Computed values

DD-PBE0 run on TlCaF₃ (Pm3̄m) finished: computed energy gap = 7.31 eV
HSE run on Ba₂Pt₄Sn₃Bi (P4̄m2) finished: average volume per atom = 24.7 Å^3/atom
HSE06+D3(BJ) run on C6H16ClN (P31c), at 0.5 GPa finished: computed E_g (direct) = 7.563 eV
r²SCAN run on FePdB₂ (Imma), spin-restricted finished: electronic DOS in a window of about ±0.4 eV centered on the Fermi energy = 0.587 states/eV per atom
PET-OMat-S (machine-learned potential) run on Mn₂FePt₉ (P3̄m1) finished: minimum optical phonon frequency ω_min at the Γ point (imaginary modes negative) = 65.25 cm⁻¹
HSE run on MnPd (P4/mmm), pressurized to 12 GPa (remark: not the ground state) finished: net magnetization = 2.33 μ_B/atom
r2SCAN+D3(BJ) run on Nb₃VSe₁₀ (Pm), -1% isotropic strain within the (001) plane finished: electronic DOS in a window of about ±0.4 eV centered on the Fermi energy = 0.180 states/eV per atom, E_strained − E_unstrained = 1.627 meV/atom, ⟨σ_∥⟩ (tension positive) = -0.976 GPa
HSE run on CuInSnTe₄ (I4̄) finished: computed E_g (direct) = 1.164 eV, hole effective mass m_h* harmonically averaged over directions = 0.228 m₀
r²SCAN run on MgHgSi₂As₄ (Aem2) (remark: doubtful: it includes the strain energy of another functional's geometry) finished: formation energy from the elements = -0.20 eV/atom
r2SCAN+SOC run on AgZrPd₂ (P6₃/mmc) finished: electronic DOS in a window of about ±0.2 eV centered on the Fermi energy = 0.466 states/eV per atom
CHGNet 0.3.0+D3(BJ) (machine-learned potential) run on K2PtI6 (P4/mnc) finished: average volume per atom = 35.6 Å^3/atom; vs experiment: volume 37.90 Å³/atom (diffraction)
r²SCAN run on TaAg3 (Fm-3m) finished: electronic DOS in a window of about ±0.2 eV centered on the Fermi energy = 0.414 states/eV per atom, Fermi-surface average of v_F = 4.647 10⁵ m/s, arithmetic mean of the Voigt and Reuss shear moduli = 31.75 GPa, Young's modulus (Voigt–Reuss–Hill average) = 89.04 GPa, ν (Hill average) = 0.402
r2SCAN+SOC run on BaRh3Ge2 (P6/mmm) finished: average volume per atom = 18.3 Å^3/atom
GGA-PBEsol run on BeZn₃TeS₃ (Ima2) finished: formation energy from the elements = -0.69 eV/atom
GGA-PBEsol run on MgBi₂O₄ (C2/m), pressurized to 1.5 GPa finished: average volume per atom = 13.8 Å^3/atom
evGW0@PBEsol run on platinum disulfide (PtS₂) (R3̄m), pressurized to 4 GPa finished: computed E_g (direct) = 1.848 eV
r2SCAN+D3(BJ) run on In₅Ga₃Se₈ (P3m1), under uniaxial strain of -1% in the [112̄0] direction finished: lattice constant a = 3.914 Å, unit cell dimension c = 33.41 Å, volumetric mass density = 5.336 g/cc, average nearest-neighbor distance ⟨d_NN⟩ = 2.564 Å, shortest bond length from Se to its first coordination sphere = 2.498 Å, longest Se bond length in the first coordination shell = 2.620 Å
GGA-PBEsol run on Ni4V2Ge5 (Ibam), +2% uniaxial strain along [100] finished: average volume per atom = 13.5 Å^3/atom
PET-OMAD-S (machine-learned potential) run on Mg₆CdAl (P4/mmm) finished: arithmetic mean of the Voigt and Reuss shear moduli = 20.09 GPa, Young's modulus (Voigt–Reuss–Hill average) = 52.36 GPa, C11 = 62.50 GPa, C12 = 36.11 GPa, C13 = 33.32 GPa, C33 = 67.97 GPa
evGW0@r2SCAN run on BaPbAl4Se4Te4 (C222), on the lattice of BaCaAl4Se4Te4 finished: computed energy gap = 2.56 eV
PBEsol+D3(BJ) run on MgCdHgS3 (C2221) finished: formation energy from the elements = -0.85 eV/atom
r²SCAN run on Ba₂ZnAsBi (P2₁/m), -2% isotropic strain within the (010) plane finished: average volume per atom = 35.2 Å^3/atom
HSE06+D3 run on HfSn₂SSe₅ (P3m1), under uniaxial strain of -0.75% in the [11̄00] direction finished: computed E_g (direct) = 1.724 eV, hole effective mass m_h* harmonically averaged over directions = 0.479 m₀, E_strained − E_unstrained = 0.060 meV/atom, uniaxial stress (tension positive) = -0.855 GPa
MACE-MPA-0 (machine-learned potential) run on Co₃Ga₂B₂ (Cmmm) finished: average volume per atom = 9.9 Å^3/atom
HSE run on cubic perovskite potassium niobate, under uniaxial strain of +2% in the [001] direction finished: photon energy at which the absorption coefficient reaches 10 μm⁻¹ = 3.664 eV, reflectance (589 nm) = 15.24 %, n(589 nm) = 2.280, 589 nm extinction coefficient = 0.000, n(193 nm) = 2.153, 193 nm extinction coefficient = 1.312; vs experiment: unstrained KNbO3 (Amm2): refractive index 2.3
r2SCAN-L run on Zr₈Co₃Cu (C222) finished: electronic DOS in a window of about ±0.4 eV centered on the Fermi energy = 1.231 states/eV per atom
HSE run on Ni2Se (Cmcm), -2% uniaxial strain along [001] finished: computed energy gap = 0.00 eV
DFT-LDA run on Hf₂MnRh (P4/mmm) finished: electronic DOS in a window of about ±0.2 eV centered on the Fermi energy = 0.284 states/eV per atom
HSE03 run on Co₃Ni₂ (P4/mmm), ε_biax = +2.25% in the (110) plane, all other strains zero finished: computed energy gap = 0.00 eV
optPBE-vdW run on Nb₂CoIrNi₈ (P4̄m2), under uniaxial strain of +0.8% in the [100] direction finished: net magnetization = 0.24 μ_B/atom
PET-OMat-S (machine-learned potential) run on Pb2CdSeTe2 (I4/mmm) finished: formation energy from the elements = -0.39 eV/atom
WC run on In₄SnSb₂Se (Fmm2) finished: computed energy gap = 0.00 eV